Calculated properties

tungstenite (WS2) in P6_3/mmc, no. 194
functional: PET-OMat-S+D3(BJ) (machine-learned potential)
volume: 17.6 Å³/atom
observed: volume 17.68 Å³/atom (diffraction)

tetragonal CuAu2Zn in I-4m2, no. 119
functional: r²SCAN
density: 14.34 g/cm³
mean distance to the nearest neighbour: 2.704 Å
lattice constant a: 3.825 Å
lattice constant c: 8.280 Å
mean distance from the Cu site to its 12 nearest neighbours: 2.780 Å

trigonal AlSiO3 in P-31m, no. 162
functional: GGA-PBEsol
bulk modulus: 147 GPa

Zr5TiSn2 in I4/mmm, +3% shear strain between [001] and [110]
functional: TM
density of states within about 0.2 eV of the Fermi level: 1.231 states/eV per atom
energy relative to the unstrained cell: 4.672 meV/atom
shear stress: 2.461 GPa

A-type Y2O3 in P-3m1, +5.4% shear strain between [0001] and [11-20]
functional: r²SCAN
remark: without LO-TO splitting
highest zone-center phonon: 518 cm-1
observed: unstrained Y2O3 (Ia-3): highest zone-centre phonon 592 cm⁻¹ (powder, Raman)

rhombohedral HfWTi2C4 in R3m, no. 160
functional: GGA-PBEsol
formation energy: -0.72 eV/atom

HfZr4S10 in C2/m
functional: HSE
theoretical band gap: 1.69 eV

tetragonal LaNi2P2 in I4/mmm, no. 139, at p = 2.5 GPa
functional: r²SCAN
resistivity at 300 K: 26.9 μΩ cm
observed: LaNi2P2 (I4/mmm) at ambient pressure: resistivity 152 μΩ cm (polycrystal, 300 K, four-probe ac)

cotunnite (PbCl2), at p = 2 GPa
functional: GLLB-SC
theoretical smallest direct gap: 6.372 eV
observed: PbCl2 (orthorhombic, Pnma) at ambient pressure: band gap 4.86 eV (5 K, from n=1 and n=2 excitons, assumed hydrogenic, exciton series)

tetragonal MoPt4 in I4/m, no. 87
functional: vdW-DF2
density of states within about 0.2 eV of the Fermi level: 1.079 states/eV per atom

tetragonal MoCuPt in I4mm, no. 107
functional: PET-OMAD-S (machine-learned potential)
remark: without LO-TO splitting
highest zone-center phonon: 247 cm-1

rhombohedral Mn3HgS2Se2 in R3m, no. 160
functional: SevenNet-0 (machine-learned potential)
remark: not the ground state
volume: 25.5 Å³/atom

tetragonal Ba2SrInN in P4/mmm, no. 123
functional: GGA-PBEsol
resistivity times mean free path, ρλ (in the basal plane): 18.03 10⁻¹⁶ Ω m²
resistivity times mean free path, ρλ (along c): 13.96 10⁻¹⁶ Ω m²
Poisson's ratio (Hill average): 0.290
longitudinal speed of sound in a polycrystal: 3.312 km/s
transverse speed of sound in a polycrystal: 1.802 km/s
elastic Debye temperature: 189.5 K

rhombohedral InAl4N5 in R-3m, no. 166, under biaxial strain of +1.6% in the (0001) plane
functional: PET-OMat-S+D3(BJ) (machine-learned potential)
energy relative to the unstrained cell: 9.146 meV/atom
mean in-plane stress, positive in tension: 9.590 GPa

tetragonal B2PAs in I-42d, no. 122, ε_[110] = -3%, uniaxial
functional: r2SCAN+D3(BJ)
lowest optical phonon at the zone centre (negative if imaginary): 224.4 cm⁻¹

GaAlAs2 in Pmm2, on the lattice of GaAlP2
functional: GGA-PBEsol
remark: doubtful
mean electronic relative permittivity: 10.36
long-wavelength refractive index (mean over directions): 3.219

orthorhombic Zr2VWCo2Si4 in C222, no. 21
functional: AM05
theoretical band gap: 0.00 eV

CaCu5-type SrPt5, under biaxial strain of -1.2% in the (10-10) plane
functional: WC
density of states within about 0.2 eV of the Fermi level: 0.596 states/eV per atom
energy relative to the unstrained cell: 5.656 meV/atom
mean in-plane stress, positive in tension: -4.095 GPa

B2 IrAl, uniaxially strained by -2.25% along [001], zero transverse strain
functional: r2SCAN-L
density of states within about 0.2 eV of the Fermi level: 0.331 states/eV per atom
mean Fermi velocity: 3.293 10⁵ m/s
energy relative to the unstrained cell: 9.246 meV/atom
uniaxial stress, positive in tension: -9.345 GPa

Sr3ZnN2O in P4/mmm
functional: HSE
volume: 18.5 Å³/atom

CuC2N3 in Cmcm
functional: TASK
electron effective mass: 0.41 m_e

trigonal Ba2CdO3 in P-3m1, no. 164
functional: DFT-LDA
remark: doubtful: it includes the strain energy of another functional's geometry
formation energy: -2.19 eV/atom

tetragonal Mg3Cd3Pt4Au2 in I4/mmm, no. 139
functional: r²SCAN
volume: 16.9 Å³/atom

chalcopyrite CuInTe2, under biaxial strain of -0.5% in the (110) plane
functional: HSE
strain normal to the (110) plane: 0.371 %

Ga3Al2P3Sb2 in Imm2
functional: r²SCAN
lowest optical phonon at the zone centre (negative if imaginary): 55.32 cm⁻¹

scheelite-type ZrGeO4, +1.6% biaxial strain parallel to (100), zero out-of-plane strain
functional: DD-RSH-CAM
theoretical smallest direct gap: 7.242 eV

tetragonal LiFeF4 in I-4, no. 82
functional: LAK
magnetic moment: 0.83 μB/atom

trigonal IrPt2Al2 in P-3m1, no. 164
functional: PET-OMAD-S (machine-learned potential)
elastic constant C44: 69.60 GPa
Poisson's ratio (Hill average): 0.322
longitudinal speed of sound in a polycrystal: 4.588 km/s
transverse speed of sound in a polycrystal: 2.349 km/s
elastic Debye temperature: 317.6 K

NiPt in R-3m, +2.25% biaxial strain in the (10-10) plane
functional: GGA-PBEsol
magnetic moment: 0.49 μB/atom
observed: unstrained NiPt (disordered, Fm-3m): saturation moment per atom 0.25 μB (disordered, vibrating sample magnetometer)

TiTaNi2Al4 in Pmm2
functional: GGA-PBEsol
volume: 14.2 Å³/atom

tetragonal Pd2AgAl in P4/mmm, no. 123
functional: DFT-LDA
formation energy: -0.61 eV/atom

orthorhombic TaRh5 in Cmmm, no. 65
functional: r2SCAN+rVV10
volume: 14.1 Å³/atom